First-principles data

## stannite Cu₂CdSnSe₄, -3.6% biaxial strain parallel to (100)
SOGGA results
volume: 23.2 Å³ per atom
experimental value: unstrained Cu2CdSnSe4 (I-42m): volume 24.26 Å³/atom (diffraction)

## Zn₃Te₂O [Cmc2₁]
r²SCAN+rVV10 results
volume: 21.1 Å³ per atom

## In₃Al₂P₂Bi₃ [R3m]
optB88-vdW results
volume: 32.0 Å³ per atom

## AlTe [R-3m]
r²SCAN+rVV10 results
volume: 31.4 Å³ per atom

## Sr₃Ca₂ZnN₃Cl₃ [Cm]
vdW-DF-cx results
volume: 19.9 Å³ per atom

## CrSn2 [P6222]
DFT (PBEsol) results
remark: not the ground state
volume: 19.7 Å³ per atom
experimental value: CrSn2 (Fddd): volume 19.68 Å³/atom (diffraction)

## chalcopyrite CdSiAs₂
SCAN+rVV10 results
volume: 23.6 Å³ per atom

## CaLa₂AlO [P4/mmm]
DFT (PBEsol) results
volume: 23.7 Å³ per atom

## BaCu₂O₂ [I4₁/amd]
DFT (PBEsol) results
volume: 16.0 Å³ per atom
experimental value: volume 16.48 Å³/atom (diffraction)

## CuZn₂Ga [Pmm2]
hybrid DFT (HSE06) results
volume: 14.4 Å³ per atom

## SnClBr3 [Cc]
r²SCAN+D3(BJ) results
volume: 30.8 Å³ per atom

## Al₅P₃Sb₂ [R3m]
HISS+SOC results
volume: 23.5 Å³ per atom

## Ca2IrPtZn [Cm]
PET-OMAD-S (machine-learned potential) results
volume: 20.0 Å³ per atom

## MgTaRu2 [Fm-3m]
DFT (PBEsol) results
volume: 14.9 Å³ per atom

## CsScS₂ [P6₃/mmc], at p = 3 GPa
DFT (PBEsol) results
volume: 23.5 Å³ per atom

## KIF2 [P63/mmc]
LDA+SOC results
volume: 23.4 Å³ per atom